Computed values

DFT (PBEsol) predicts that tetragonal TiCo4Ge3 (I4/mmm) ((001) biaxial strain, ε = +1.2%) has an a of 4.128 Å, a unit-cell parameter c of 11.28 Å, a calculated density of 8.665 g/cm³, a ⟨d_NN⟩ of 2.470 Å, a shortest Ti–neighbor distance in the first coordination shell of 2.510 Å and a longest center-to-vertex distance in the Ti coordination polyhedron of 2.919 Å.
r2SCAN+rVV10 predicts that ZrMo2Se4Te2 (Cm) has an a of 13.72 Å, a b-axis lattice constant of 3.448 Å, a unit-cell parameter c of 10.53 Å, a calculated density of 6.627 g/cm³, a ⟨d_NN⟩ of 2.602 Å and a conventional-cell β of 120.8 deg.
DFT (r2SCAN) gives trigonal Cd5MgS3Se3 (P3m1) a computed lowest direct band-gap energy E_dir of 1.386 eV.
hybrid DFT (HSE06) gives wurtzite-stannite copper cadmium germanium sulfide (Pmn21) (+1.6% [001] uniaxial strain, lateral dimensions fixed) a ⟨d_NN⟩ of 2.300 Å, a shortest S–neighbor distance in the first coordination shell of 2.235 Å and a longest center-to-vertex distance in the S coordination polyhedron of 2.572 Å.
PET-OMat-S (machine-learned potential) gives tetragonal Pb3SnSe2Te2 (P4/mmm) (uniaxial [110] strain of -0.75%) a strain-induced change in total energy of 0.601 meV atom⁻¹ and a σ (uniaxial, tension positive) of -0.797 GPa.
DFT (PBEsol) predicts that Cr4AgHgSe8 (F-43m) has a C44 of 19.46 GPa, a maximum atom-resolved spin moment of 2.832 μ_B, a Poisson's ratio ν_H in the Hill approximation of 0.395, an aggregate compressional wave velocity V_P of 3.953 km s⁻¹, an isotropic aggregate V_S of 1.649 km s⁻¹ and a θ_D from the mean sound velocity of 200.4 K.
DFT (PBEsol) predicts that monoclinic BaAs3 (C2/m) (uniaxial [001] strain of +2%) has a DOS within ~0.2 eV of E_F of 0.131 states/eV per atom, a strain-induced change in total energy of 1.672 meV atom⁻¹ and a σ (uniaxial, tension positive) of 0.992 GPa.
hybrid DFT (HSE06) predicts that monoclinic Ta2O5 (tantalum pentoxide) (C2/m) ((010) biaxial strain, ε = -2.25%) has a longest center-to-vertex distance in the Ta coordination polyhedron of 2.038 Å.
PET-OMat-S (machine-learned potential) predicts that CrBiO3 (Pm-3m) has a volume per atom of 11.9 A^3/atom. Experimentally, CrBiO3 (C2/c) has a volume of 11.79 Å³/atom (130 K, diffraction).
hybrid DFT (HSE06) gives hexagonal zinc selenide (uniaxial [1-100] strain of -2.25%) a computed bandgap of 2.31 eV. Experiment gives unstrained ZnSe (wurtzite, P63mc) a band gap of 2.8 eV (300 K, direct).
rev-vdW-DF2 predicts that RuBi4Cl2 (I4/m) has a volume per atom of 29.5 A^3/atom.
PET-OMat-S (machine-learned potential) gives rhombohedral ordered Mg0.5Zn0.5S0.75Se0.25 (R-3m) an enthalpy of formation of -0.93 eV atom⁻¹.